Within PET-OMat-S (machine-learned potential), Sn5S2Se2Te (R-3m, no. 166) is found to have a lowest zone-centre optic mode frequency (negative when imaginary) of -48.64 cm⁻¹. AuScZn2 (Fm-3m, no. 225) was studied in PBEsol, where its density equals 9.825 g/cc, its average nearest-neighbor distance ⟨d_NN⟩ equals 2.735 angstrom, its a-axis length equals 6.316 angstrom and its average nearest-neighbor distance at the 8-coordinate Sc site equals 2.735 angstrom. Within SevenNet-l3i5 (machine-learned potential), Sc3P2 (P4/m, no. 83) (under biaxial strain of -1.5% in the (001) plane) is found to have a strain energy E_s of 4.624 meV/atom and an average in-plane stress (tensile positive) of -2.631 GPa. ordered Ta0.5Nb0.5W (P2/m, no. 10) was studied in WC, where its density of electronic states g(E) within roughly 0.2 eV on either side of the Fermi level equals 0.680 states/eV per atom and its average Fermi velocity equals 5.941 10⁵ m/s. ordered PbS0.25Se0.75 (Pmm2, no. 25) was studied in rev-vdW-DF2, where its E_f equals -0.6 eV atom⁻¹. ordered Sc0.75In0.25N (Cmmm, no. 65) (under uniaxial strain of +1% in the [001] direction) was studied in PBE, where its electron band mass equals 0.31 m_e. In the lab, unstrained ZnGeN2 (Pna21) shows a volume of 11.40 Å³/atom (diffraction). Within PET-OMAD-S+D3(BJ) (machine-learned potential), ZnGeN2 (R3m, no. 160) (under uniaxial strain of -1% in the [0001] direction) is found to have a cell volume per atom of 11 Å³/atom. lithium niobite (LiNbO2) (under uniaxial strain of -2.4% in the [0001] direction) was studied in LDA, where its electron band mass equals 1.54 m_e. Within LDA, anatase (TiO2) (under uniaxial strain of +2% in the [001] direction) is found to have a strain energy E_s of 1.327 meV/atom and a uniaxial tensile stress (negative in compression) of 2.095 GPa. Experiment gives AlAs (phase not stated) a band gap of 2.23 eV (indirect, Gamma-X). Within HSE06@PBE, wurtzite AlAs (P6_3mc, no. 186) is found to have a theoretical E_gap of 2.4 eV. ordered Si0.75Sn0.25 (P-4m2, no. 115) (under biaxial strain of -0.8% in the (001) plane) was studied in PBE, where its (001) out-of-plane strain equals 0.630 %. Within PBE, a freestanding sheet of ordered VSe1.5Te0.5 (remark: doubtful) is found to have an electron affinity χ of 4.9 eV. GaBPSb (R3m, no. 160) was studied in PBEsol+D3(BJ), where its cell volume per atom equals 19 Å³/atom. Within PET-OMat-S (machine-learned potential), TaNbAsP (Imm2) (-0.8% uniaxial strain along [010]) is found to have a cell volume per atom of 17 Å³/atom. Ga2PBi (R3m) (-3% uniaxial strain along [0001]) was studied in PBE, where its density of electronic states g(E) within roughly 0.2 eV on either side of the Fermi level equals 0.141 states/eV per atom, its strain energy E_s equals 6.559 meV/atom and its uniaxial tensile stress (negative in compression) equals -2.585 GPa. Within PBE, TaVCN (Pmm2, no. 25) (+1.5% [100] uniaxial strain, lateral dimensions fixed) is found to have a density of electronic states g(E) within roughly 0.2 eV on either side of the Fermi level of 0.687 states/eV per atom, a strain energy E_s of 5.335 meV/atom and a uniaxial tensile stress (negative in compression) of 11.16 GPa. Within WC, Cu2ZnHfSe4 (I-4, no. 82) (under uniaxial strain of -1% in the [001] direction) is found to have a theoretical direct gap E_g,dir of 1.384 eV. Within LDA, ScAl3N4 (P3m1) is found to have a mean electronic dielectric constant ε_∞ of 5.306, a directionally averaged long-wavelength refractive index of 2.303 and a birefringence Δn (n_e − n_o) of -0.009. VMoO5 (Amm2) was studied in PBE, where its net magnetization equals 0.1 Bohr magnetons per atom. CuMo3 (R-3m, no. 166) was studied in SevenNet-0 (machine-learned potential) (remark: without LO-TO splitting), where its maximum zone-center phonon frequency (no LO-TO splitting) equals 258 cm⁻¹. CoIrGeSi (Pmn2_1, no. 31) was studied in MACE-MPA-0 (machine-learned potential) (remark: without LO-TO splitting), where its maximum zone-center phonon frequency (no LO-TO splitting) equals 432 cm⁻¹. MgZnTe2 (P-4m2) (+2% biaxial strain in the (001) plane) was studied in PBE, where its cell volume per atom equals 32 Å³/atom. HfGeN2 (P4/mmm, no. 123) was studied in SevenNet-0 (machine-learned potential), where its stiffness matrix element C44 equals 36.81 GPa, its Poisson's ratio (Voigt–Reuss–Hill average) equals 0.365, its polycrystalline longitudinal elastic wave velocity v_l equals 5.723 km/s, its transverse acoustic velocity v_T in polycrystalline form equals 2.639 km/s and its θ_D from the mean sound velocity equals 388.3 K. Within MACE-MPA-0 (machine-learned potential), Mg2TiGeO6 (R3, no. 146) (remark: without LO-TO splitting) is found to have a maximum zone-center phonon frequency (no LO-TO splitting) of 684 cm⁻¹.